Computed values

GGA-PBEsol run on BiLuO₃ (space group R-3) (remark: without LO-TO splitting) finished: highest phonon wavenumber at q = 0 (without LO–TO splitting) = 549 cm⁻¹
HSE06 hybrid DFT run on Bi₂Ca₂Sr₂S (space group I4/mmm), ε_[001] = -4.5%, uniaxial (remark: without LO-TO splitting) finished: highest phonon wavenumber at q = 0 (without LO–TO splitting) = 376 cm⁻¹
PET-OMAD-S (machine-learned potential) run on Hf₂N₂O (space group I4/mmm) (remark: without LO-TO splitting) finished: highest phonon wavenumber at q = 0 (without LO–TO splitting) = 786 cm⁻¹
HISS run on Ir₇Fe (space group Fm-3m) (remark: not the ground state; without LO-TO splitting) finished: highest phonon wavenumber at q = 0 (without LO–TO splitting) = 220 cm⁻¹
r2SCAN meta-GGA run on Bi₂HgInSb₂ (space group Pm) (remark: without LO-TO splitting) finished: highest phonon wavenumber at q = 0 (without LO–TO splitting) = 121 cm⁻¹
SevenNet-0+D3(BJ) (machine-learned potential) run on La₂SrSe₂F₄ (space group I4/mmm), same cell size and shape as SrLa₂S₂F₄ (remark: without LO-TO splitting) finished: highest phonon wavenumber at q = 0 (without LO–TO splitting) = 366 cm⁻¹
r2SCAN meta-GGA run on PdLaGe₂Si (space group I4mm), biaxial ε∥ = +2%, (100) plane (remark: without LO-TO splitting) finished: highest phonon wavenumber at q = 0 (without LO–TO splitting) = 323 cm⁻¹
GGA-PBEsol run on AgCsH₂I₄ (space group I422) (remark: without LO-TO splitting) finished: highest phonon wavenumber at q = 0 (without LO–TO splitting) = 833 cm⁻¹
CHGNet 0.3.0 (machine-learned potential) run on NiSrSi (space group P4/nmm), biaxial ε∥ = -0.5%, (001) plane (remark: doubtful: it relaxed to a cell whose proportions differ from the given one's by over 8%; without LO-TO splitting) finished: highest phonon wavenumber at q = 0 (without LO–TO splitting) = 271 cm⁻¹
r2SCAN meta-GGA run on Zn₅MgTe₆ (space group P3m1), biaxial ε∥ = -0.8%, (10-10) plane (remark: without LO-TO splitting) finished: highest phonon wavenumber at q = 0 (without LO–TO splitting) = 293 cm⁻¹
DFT-LDA run on In₂Ir₂Sr (space group I4/mmm) (remark: without LO-TO splitting) finished: highest phonon wavenumber at q = 0 (without LO–TO splitting) = 225 cm⁻¹
HSE06 hybrid DFT run on Sn3Ge2C (space group I-4m2), +2% uniaxial strain along [001] (remark: without LO-TO splitting) finished: highest phonon wavenumber at q = 0 (without LO–TO splitting) = 469 cm⁻¹
GGA-PBEsol run on GaTi₃C (space group Cmcm), under uniaxial strain of -2.4% in the [001] direction, other dimensions fixed (remark: without LO-TO splitting) finished: highest phonon wavenumber at q = 0 (without LO–TO splitting) = 669 cm⁻¹
SevenNet-0 (machine-learned potential) run on PtMn₂Ge (space group P4/mmm), under uniaxial strain of -3.6% in the [100] direction, other dimensions fixed (remark: without LO-TO splitting) finished: highest phonon wavenumber at q = 0 (without LO–TO splitting) = 187 cm⁻¹
r2SCAN meta-GGA run on BiSn₆Au₃Sb₂ (space group C2/m), ε_[001] = -0.75%, uniaxial (remark: without LO-TO splitting) finished: highest phonon wavenumber at q = 0 (without LO–TO splitting) = 124 cm⁻¹
PET-MAD-S 1.6 (machine-learned potential) run on Zn₃Ag₂Pt (space group P4/mmm) (remark: without LO-TO splitting) finished: highest phonon wavenumber at q = 0 (without LO–TO splitting) = 192 cm⁻¹
r2SCAN meta-GGA run on Ge3Si4 (space group R3m) (remark: without LO-TO splitting) finished: highest phonon wavenumber at q = 0 (without LO–TO splitting) = 503 cm⁻¹
r2SCAN meta-GGA run on InZnScLu (space group I4/mmm), biaxial ε∥ = +1.5%, (110) plane (remark: without LO-TO splitting) finished: highest phonon wavenumber at q = 0 (without LO–TO splitting) = 207 cm⁻¹
r²SCAN+D3(BJ) run on SiSTe (space group R-3m), +1.5% biaxial strain in the (0001) plane (remark: without LO-TO splitting) finished: highest phonon wavenumber at q = 0 (without LO–TO splitting) = 425 cm⁻¹
GGA-PBEsol run on LaLu3O6 (space group R3), on the lattice of LaY3O6 (remark: without LO-TO splitting) finished: highest phonon wavenumber at q = 0 (without LO–TO splitting) = 564 cm⁻¹
PET-OMAD-S (machine-learned potential) run on InZr₂C (space group R3m) (remark: without LO-TO splitting) finished: highest phonon wavenumber at q = 0 (without LO–TO splitting) = 579 cm⁻¹
HSE06 hybrid DFT run on PdNb₂ (space group I4/mcm) (remark: without LO-TO splitting) finished: highest phonon wavenumber at q = 0 (without LO–TO splitting) = 316 cm⁻¹
GGA-PBEsol run on Pb3O4 (space group Pbam), +1.5% biaxial strain in the (100) plane, other dimensions held (remark: without LO-TO splitting) finished: highest phonon wavenumber at q = 0 (without LO–TO splitting) = 484 cm⁻¹; vs lab value: unstrained Pb3O4 (minium, P42/mbc): highest zone-centre phonon = 548 cm⁻¹ (powder, 295 K, micro-Raman)
HSE06 hybrid DFT run on AlCrMn (space group P4/nmm) (remark: without LO-TO splitting) finished: highest phonon wavenumber at q = 0 (without LO–TO splitting) = 441 cm⁻¹
r²SCAN+D3(BJ) run on Tl₂MgSe₄ (space group R-3m) (remark: without LO-TO splitting) finished: highest phonon wavenumber at q = 0 (without LO–TO splitting) = 253 cm⁻¹
GGA-PBEsol run on GaRhSr₂N (space group P4/mmm) (remark: without LO-TO splitting) finished: highest phonon wavenumber at q = 0 (without LO–TO splitting) = 755 cm⁻¹
r2SCAN meta-GGA run on tetracalcium trialuminate (space group I-43m) (remark: without LO-TO splitting) finished: highest phonon wavenumber at q = 0 (without LO–TO splitting) = 868 cm⁻¹
PET-OMat-S (machine-learned potential) run on YRbS₂ (space group P6₃/mmc) (remark: without LO-TO splitting) finished: highest phonon wavenumber at q = 0 (without LO–TO splitting) = 300 cm⁻¹
r2SCAN meta-GGA run on Y₂CaO₄ (space group Fd-3m) (remark: without LO-TO splitting) finished: highest phonon wavenumber at q = 0 (without LO–TO splitting) = 561 cm⁻¹
GGA-PBEsol run on FeTi₂H₂ (space group I4/mmm) (remark: without LO-TO splitting) finished: highest phonon wavenumber at q = 0 (without LO–TO splitting) = 1308 cm⁻¹
rVV10 run on InNi₂F₈ (space group C2/m) (remark: not the ground state; doubtful; without LO-TO splitting) finished: highest phonon wavenumber at q = 0 (without LO–TO splitting) = 568 cm⁻¹
HSE06 hybrid DFT run on MgZr₂ScN (space group P4/mmm), +2.4% (001) biaxial strain, out-of-plane dimension fixed (remark: without LO-TO splitting) finished: highest phonon wavenumber at q = 0 (without LO–TO splitting) = 509 cm⁻¹